Simulation summary

Nb2ZrBaO8 (P-3m1) / DFT (r2SCAN) / unit cell dimension a 5.902 Å / length of lattice vector c 7.245 Å / ρ_calc 4.121 g/cm^3 / avg. NN distance rNN 1.936 Å / separation of the closest pair of atoms 1.775 Å
Cs5F4Cl (C2/m), (100) surface plane, 12.5 Å film / DFT (r2SCAN) / E_vac − E_VBM 4.89 eV
AlVO3 (P21/m), (100) surface plane, 4.9 Å film / DFT-PBEsol (remark: not the ground state) / max. atomic spin moment ms 1.257 μB
TiSn2O4 (P42/mbc), oxygen-site carbon (next to 1 Sn and 2 Ti), 1 in 16 / hybrid DFT (HSE06) (remark: doubtful) / theoretical max. energy gap near EF 0.755 eV; vs experiment: TiSn2O4 (P42/mbc): optical gap = 1.5 eV (roughly, the onset of the photovoltage, at an unstated temperature, by surface photovoltage spectroscopy, on a powder)